DFT results

triclinic ordered ScIn0.5Ga0.5Al2O6 (P1) by PBEsol → energy of formation -2.88 eV per atom
β-Ga2O3 (C2/m) by PBE → bulk modulus 156 GPa [observed: bulk modulus = 182.6 GPa (single crystal, resonant ultrasound spectroscopy)]
monoclinic BiSbTe3 (P2_1/m), two-dimensional structure, layer count 1 by RPBE+D3(BJ) → electron affinity 4.15 eV
GdO (F-43m), La substituting for Gd, 1 in 16 by r²SCAN (remark: doubtful: it includes the strain energy of another functional's geometry) → substitution energy 0.04 eV
trigonal Ga2Al4PAs5 (P3m1), Si-for-As substitution (site 5 of 5), 1 in every 15 substituted by PBEsol (remark: doubtful: it includes the strain energy of another functional's geometry) → substitution energy 2.03 eV
orthorhombic CoCuAl2 (100) surface (Pmn2_1), 6.2 Å thin film by PBEsol → calculated band gap 0.00 eV
Li4Hf2MoWO12 (C2) by PBE (remark: doubtful) → hole mass (harmonic mean over directions) 2.110 m_e
Mg2ZnO3 (I4/mmm), (001) surface, 12.7 Å film by PBEsol → surface energy 0.96 J/m²